Benchmark for MgDy (Pm-3m)

Lattice constant a: calculated: PBEsol 3.771 Å | measured: 3.767 Å (cubic); 3.786 Å (diffraction); 3.759 Å (powder, diffraction)
Volume: calculated: PBEsol 26.81 Å³/atom; PBE 27.14 Å³/atom; PET-OMat-S (machine-learned potential) 27.01 Å³/atom; MACE-MPA-0 (machine-learned potential) 27.34 Å³/atom; r²SCAN 27.2 Å³/atom | measured: 27.13 Å³/atom (diffraction)